Within GGA-PBEsol, D022 NbAl3 (pressurized to 15 GPa) (remark: doubtful) is found to have a room-temperature resistivity of 13.3 uOhm cm.
Ru2Ti3 (No. 139) (in the Ru2Al3 lattice) was studied in GGA-PBEsol, where its room-temperature resistivity equals 9.6 uOhm cm.
Within GGA-PBEsol, Zr2TiN3 (No. 164) is found to have a room-temperature resistivity of 16.6 uOhm cm.
fcc ScH2 was studied in r²SCAN, where its room-temperature resistivity equals 15.0 uOhm cm.
Experimentally, unstrained Ag (Fm-3m) has a resistivity of 1.59 μΩ cm (DC). Ag (+4.5% [110]/[001] shear strain) was studied in r²SCAN, where its room-temperature resistivity equals 1.8 uOhm cm.
Measurements on NiSi2 (Fm-3m) find a resistivity of 50 μΩ cm (approximate). NiSi2 (No. 225) was studied in GGA-PBEsol, where its room-temperature resistivity equals 11.1 uOhm cm.
AlAg (No. 166) (in the AlCu lattice) was studied in GGA-PBEsol, where its room-temperature resistivity equals 4.9 uOhm cm.
Within GGA-PBEsol, RuRh (No. 166) is found to have a room-temperature resistivity of 6.0 uOhm cm.
In experiments on unstrained Os (P63/mmc), the resistivity is 8.1 μΩ cm (polycrystal, 273 K, handbook value). Os (P63/mmc) (+0.8% biaxial strain in the (0001) plane) was studied in r²SCAN, where its room-temperature resistivity equals 7.8 uOhm cm.
NbMo (No. 67) was studied in GGA-PBEsol, where its room-temperature resistivity equals 6.2 uOhm cm.
Within GGA-PBEsol, NbTa2C3 (No. 139) is found to have a room-temperature resistivity of 17.1 uOhm cm.
TaHfC2 (No. 123) (in the TaNbC2 lattice) was studied in GGA-PBEsol, where its room-temperature resistivity equals 11.9 uOhm cm.
HfAl3 (No. 139) (in the TiAl3 lattice) was studied in GGA-PBEsol, where its room-temperature resistivity equals 8.2 uOhm cm.
Experimentally, Ca (Fm-3m) at ambient pressure has a resistivity of 3.42 μΩ cm (298 K). Within GGA-PBEsol, fcc Ca (Fm-3m) (at 2 GPa) (remark: doubtful) is found to have a room-temperature resistivity of 16.6 uOhm cm.
TaMoN2 (No. 25) was studied in GGA-PBEsol, where its room-temperature resistivity equals 20.4 uOhm cm.
Measurements on CuAl (C2/m) find a resistivity of 11.4 μΩ cm. Within r²SCAN, CuAl (No. 187) is found to have a room-temperature resistivity of 7.1 uOhm cm.